We ran RPBE on orthorhombic ordered MnGa0.75Al0.25 in Pmmm, #47 and found that its total magnetic moment per atom is 1.31 μB per atom.
When FeBiO3 in Pm-3m is calculated with HSE06, the total magnetic moment per atom is 1.00 μB per atom. Experiment gives FeBiO3 (perovskite) a saturation moment per atom of 0.01 μB (in a saturating field, 5 K, weak ferromagnetism of canted antiferromagnet, epitaxial film, SQUID magnetometry).
We ran TPSS on rhombohedral Ag2CdCl6Mn in R3, #146 and found that its total magnetic moment per atom is 0.50 μB per atom.
We ran LDA on tetragonal CdCu2O6Sn3 in P4mm, #99 (-2.25% biaxial strain parallel to (001)) and found that its total magnetic moment per atom is 0.00 μB per atom.
When tetragonal Cr2F8InLi in I422, #97 (-2.4% biaxial strain parallel to (001)) is calculated with LDA+U, the total magnetic moment per atom is 0.67 μB per atom.
We ran PBE on WNiP8 in P-31c and found that its total magnetic moment per atom is 0.00 μB per atom.
We ran PBEsol on cubic FeO6Sr2Zr in Fm-3m, #225 (uniaxial strain ∥ [110]: -0.8%) and found that its total magnetic moment per atom is 0.20 μB per atom.
When cubic O3RuSr in Pm-3m, #221 is calculated with PBEsol (remark: doubtful), the total magnetic moment per atom is 0.32 μB per atom. As measured, O3RuSr (orthorhombic perovskite, Pnma) has a saturation moment per atom of 0.28 μB.
We ran LDA on cubic CoMoSi in F-43m, #216 and found that its total magnetic moment per atom is 0.00 μB per atom.
We ran vdW-DF on tetragonal FeMnPd6 in P4/mmm, #123 (cell parameters taken from MnFeNi6) and found that its total magnetic moment per atom is 1.01 μB per atom.
We ran PW91 on Fe2PtCo in Pmm2 and found that its total magnetic moment per atom is 1.81 μB per atom.
When a 2D form of NbS4V (+2% uniaxial strain along the shortest lattice vector) is calculated with HSEsol, the total magnetic moment per atom is 0.33 μB per atom.
When cubic CdO6ReSr2 in Fm-3m, #225 is calculated with r2SCAN, the total magnetic moment per atom is 0.10 μB per atom.
We ran PBEsol on CoCaCr4O8 in F-43m (remark: not the ground state) and found that its total magnetic moment per atom is 1.07 μB per atom.
When B2 CoFe in Pm-3m, #221 is calculated with LDA, the total magnetic moment per atom is 2.14 μB per atom. Measurements on CoFe (Pm-3m) find a saturation moment per atom of 2.35 μB (CsCl type (B2), atomically ordered).
When hexagonal BCo4Y in P6/mmm, #191 is calculated with PBEsol, the total magnetic moment per atom is 0.59 μB per atom. In experiments on it, the net moment is 0.47 μB/atom (with saturation not fully attained at 9 T, at a low temperature, by magnetisation measurements, on a polycrystal).
We ran PBE+U on monoclinic GeMn2MoO7 in Cm, #8 (-1% biaxial strain parallel to (001)) and found that its total magnetic moment per atom is 0.91 μB per atom.
We ran r²SCAN+rVV10 on cubic CoTaW2 in F-43m, #216 (+3% biaxial strain parallel to (001)) (remark: not the ground state) and found that its total magnetic moment per atom is 0.46 μB per atom.
When WCrSiN in Pmm2 (on the lattice of WMoSiN) is calculated with LDA, the total magnetic moment per atom is 0.05 μB per atom.
When monoclinic Li3NbO8V3 in C2/m, #12 (-3% biaxial strain parallel to (001)) is calculated with PBE, the total magnetic moment per atom is 0.10 μB per atom.
When orthorhombic Cu2Li2MnO4 in Cmcm, #63 is calculated with r2SCAN, the total magnetic moment per atom is 0.55 μB per atom.
We ran r2SCAN on cubic FeNi in Pm-3m, #221 and found that its total magnetic moment per atom is 1.90 μB per atom. Experimentally, Fe0.5Ni0.5 (alloy, Fm-3m) has a saturation moment per atom of 1.65 μB (magnetisation).
When PbSrRu2O6 in Fm-3m (at 1.5 GPa) is calculated with PBEsol (remark: doubtful: the k-mesh, or the interpolation on it, may be too coarse), the total magnetic moment per atom is 0.34 μB per atom.
When V2STe2 in P-6m2 is calculated with r²SCAN+rVV10, the total magnetic moment per atom is 0.62 μB per atom.